Compound & Symmetry & System & Method & Remark & Result & lab value \\
\hline
SrScAgTe$_3$ & No. 11 & - & WC & - & cell volume per atom 28.6 Å³ per atom & - \\
Ba3CrN3 & Cmcm & - & MACE-MPA-0 (machine-learned potential) & - & Hill shear modulus 19.48 GPa; Young's modulus (Voigt–Reuss–Hill average) 51.17 GPa; Poisson's ratio (Voigt–Reuss–Hill average) 0.313; longitudinal sound velocity v$_l$ (polycrystalline) 3.614 km s⁻¹; transverse elastic wave velocity in the polycrystal 1.885 km s⁻¹; Debye temperature from elastic constants 224.5 K & - \\
Hf4ZrMn5 & P4/mmm & - & r2SCAN & doubtful & mean density of states in a window of roughly ±0.2 eV centred on E$_F$ 1.461 states/eV per atom; DOS spin polarization near E$_F$ -55.14 % & - \\
Mg$_6$SSe$_4$Te & No. 156 & - & MACE-MPA-0 (machine-learned potential) & - & stiffness matrix element C44 15.33 GPa; Poisson's ratio (Voigt–Reuss–Hill average) 0.341; longitudinal sound velocity v$_l$ (polycrystalline) 4.655 km s⁻¹; transverse elastic wave velocity in the polycrystal 2.286 km s⁻¹; Debye temperature from elastic constants 252.9 K & - \\
BiIn$_2$GaTe$_6$ & No. 8 & - & rev-vdW-DF2 & doubtful & directional harmonic mean hole mass ⟨1/m$_h$*⟩⁻¹ 0.427 m₀ & - \\
YBa$_2$Ag$_3$O$_6$ & No. 123 & - & HSE06 & doubtful & mean density of states in a window of roughly ±0.4 eV centred on E$_F$ 0.085 states/eV per atom & - \\
Cs3RbK2Bi2 & P3m1 & - & r2SCAN & - & formation energy -0.51 eV per atom & - \\
LiTaIrAl & No. 216 & - & HSE06 & - & m$_e$* 0.34 m₀ & - \\
Rb$_2$ReCl$_6$ & No. 225 & - & LDA & doubtful: it includes the strain energy of another functional's geometry & formation energy -1.48 eV per atom & - \\
Mn$_3$FeCo$_2$ & No. 123 & - & MACE-MPA-0 (machine-learned potential) & - & Hill shear modulus 93.26 GPa; Young's modulus (Voigt–Reuss–Hill average) 231.8 GPa; stiffness matrix element C11 217.5 GPa; stiffness matrix element C12 108.2 GPa; stiffness matrix element C13 119.6 GPa; stiffness matrix element C33 223.3 GPa & - \\
SrAg2S2 & I41/amd & +1.5% uniaxial strain along [100] & LAK & - & m$_e$* 0.30 m₀ & - \\
Zn$_2$SnTe$_4$ & No. 121 & - & r2SCAN & - & volumetric mass density 5.554 g cm⁻³; ⟨d$_{NN}$⟩ 2.677 Å; lattice parameter along the a axis 6.121 Å; c-axis length 12.13 Å; mean distance between the tin site and the 4 closest atoms 2.785 Å & - \\
Ga$_3$Se$_2$S & No. 156 & ε$_{biax}$ = +1.5% in the (0001) plane, all other strains zero & HSE06+D3 & - & theoretical min. direct gap 1.657 eV; directional harmonic mean hole mass ⟨1/m$_h$*⟩⁻¹ 0.449 m₀; E$_{strain}$ 3.811 meV atom⁻¹; average in-plane stress (σ$_{xx}$ + σ$_{yy}$)/2 (tensile > 0) 1.883 GPa & - \\
ordered Mo$_{0.5}$W$_{0.5}$Ir$_{2}$Si & P4/mmm, tetragonal & - & PBEsol & - & cell volume per atom 13.7 Å³ per atom & - \\
AuAgCl$_6$ & No. 149 & - & HSE06 & doubtful & theoretical min. direct gap 0.915 eV & - \\
Ru$_4$CoAu$_4$ & No. 139 & (100) in-plane biaxial strain of -3.6% & PBEsol & - & total magnetic moment per atom 0.32 μB/atom & - \\
RbKHgSb & No. 216 & - & HSE06 & - & theoretical band gap E$_g$ 0.00 eV & - \\
Hf$_4$TiSe$_5$Te$_5$ & No. 156 & - & rev-vdW-DF2 & - & formation energy -1.04 eV per atom & - \\
In$_2$SeS & No. 187 & - & MS2 & - & theoretical band gap E$_g$ 0.92 eV & - \\
LuCuO3 & Pbcm & +2.25% shear strain between [010] and [001] & HSE06 & - & theoretical min. direct gap 2.613 eV; median energy of optical excitations 4.864 eV & - \\
BaMg$_2$Ag$_4$ & No. 139 & - & PBEsol & - & formation energy -0.22 eV per atom & - \\
HfTa$_3$Nb$_3$C$_7$ & No. 160 & - & SevenNet-0 (machine-learned potential) & - & lowest optical phonon frequency at Γ (imaginary shown as negative) 59.09 cm-1 & - \\
Ba$_4$Ta$_2$O$_9$ & No. 176 & under 4 GPa & optPBE-vdW & - & cell volume per atom 17.2 Å³ per atom & Ba4Ta2O9 (P63/m) at ambient pressure: volume = 17.83 Å³/atom (diffraction) \\
MgZn4S3Se2 & R3m & - & HSE06 & - & formation energy -1.04 eV per atom & - \\